| compound | symmetry | case | method | remark | result | experimental value |
|---|---|---|---|---|---|---|
| CdSnSeTe | R3m, #160 | - | DFT-LDA | doubtful: it includes the strain energy of another functional's geometry | formation enthalpy -0.35 eV per atom | - |
| 2H-MoS2 | - | substitutional tantalum impurity at the molybdenum site, site fraction 1/8 | DFT-LDA | doubtful: it includes the strain energy of another functional's geometry | substitution energy E_sub -0.45 eV | - |
| HfTiGe2Si2(100) slab | C2, #5 | 8.8 Å slab | r²SCAN | - | DOS within ~0.2 eV of E_F 0.447 states/eV per atom | - |
| rutile SnO2 | - | neutral tin vacancy defect, tin-rich, 24 atoms/cell | GGA-PBEsol | - | defect formation enthalpy ΔH_f 12.43 eV | - |
| Ga5AlAs4Sb2 | P1, #1 | - | r²SCAN | - | theoretical occupied-unoccupied gap 0.180 eV | - |
| Cr2SeTe | P4mm, #99 | 2D form, 2 layers thick | rev-vdW-DF2 | - | nearest-neighbor distance averaged over all atoms 2.473 Å; separation of the outermost nuclei along the surface normal 9.986 Å; mean layer spacing 6.422 Å | - |
| zinc iron hafnium oxide (ZnFe2HfO6) | R3, #146 | - | r²SCAN+rVV10 | - | theoretical maximum gap around the Fermi energy 1.753 eV; theoretical occupied-unoccupied gap 1.753 eV | - |
| Li-Mg-Hg compound Li4Mg3Hg | Im-3m, #229 | - | MACE-MPA-0 (machine-learned potential) | - | compression modulus 24 GPa | - |
| In2PAs | Cm, #8 | substitutional selenium impurity at the phosphorus site, -1.5% (10-10) biaxial strain ({211} of the parent cubic lattice), 11.1% Se-doped | mBJ | - | theoretical maximum gap around the Fermi energy 0.841 eV; theoretical occupied-unoccupied gap 0.000 eV | - |
| SnSiC2 | P-4m2, #115 | - | PBE+rVV10L | doubtful: it includes the strain energy of another functional's geometry | ΔE_mix vs. F-43m SiC and F-43m SnC 105.3 meV per atom | - |
| aluminum rhodium tantalum oxide (AlRhTa2O8) | Imm2, #44 | - | GGA-PBE | doubtful: it includes the strain energy of another functional's geometry | formation enthalpy -2.35 eV per atom | - |
| rock-salt TaC | Fm-3m, #225 | neutral tantalum vacancy defect, carbon-rich, 32 atoms/cell | SevenNet-0 (machine-learned potential) | - | defect formation enthalpy ΔH_f 1.79 eV | - |
| As2Sb2SeS2Te3 | P-1, #2 | - | PBE+D3(BJ) | doubtful: the gap is so narrow that the bands may be inverted | average electron effective mass 0.15 m₀ | - |
| rock-salt YN | - | - | PET-MAD-S 1.6 (machine-learned potential) | - | average volume per atom 14.8 Å³/atom | volume = 14.50 Å³/atom (diffraction) |
| hafnium tin sulfide (Hf2SnS6) | - | neutral hafnium vacancy defect in a sheet, 27 atoms per supercell | GGA-PBEsol | - | separation of the outermost nuclei along the surface normal 3.548 Å; average nearest-neighbor outward relaxation at the defect site 0.332 Å; displacement d_max of the most displaced host atom 1.188 Å | - |
| Hf2GeSiO8 | C2, #5 | neutral oxygen vacancy defect (next to 1 Ge), 24 atoms per supercell, pure elements as reference | DFT-LDA | doubtful: it includes the strain energy of another functional's geometry | defect formation enthalpy ΔH_f 4.46 eV | - |
| gallium aluminum nitride (GaAl5N6) | Cm, #8 | - | TPSS | - | theoretical maximum gap around the Fermi energy 3.576 eV; theoretical occupied-unoccupied gap 3.576 eV | - |
| Li5NCl2(11-20) slab | R-3m, #166 | 9.0 Å slab | r²SCAN | - | specific surface energy 0.54 J/m2 | - |
| Na2SbNbO6 | Fm-3m | - | GGA-PBE | - | ρ 4.760 g/cm^3; nearest-neighbor distance averaged over all atoms 2.143 Å; unit-cell parameter a 7.925 Å; Na–neighbour distance averaged over the 12 closest atoms 2.802 Å | - |
| magnesium antimonide (MgSb2) | P2_1/m, #11 | - | DFT-LDA | - | DOS within ~0.2 eV of E_F 0.331 states/eV per atom | - |
| In2Al2SbPAs2 | Pm, #6 | - | r²SCAN | - | formation enthalpy -0.42 eV per atom | - |
| TiW2CN2(11-20) slab | P-6m2, #187 | 4.3 Å slab | GGA-PBEsol | - | DOS within ~0.2 eV of E_F 0.766 states/eV per atom | - |
| SnPtS2Se2 | - | 2D form | DFT-LDA | - | reciprocal of the direction-averaged inverse hole effective mass 0.378 m₀ | - |
| Pt4TeS3Se4 | P3, #143 | - | GGA-PBEsol | - | unit-cell parameter a 7.437 Å; cell parameter along the c axis 4.921 Å | - |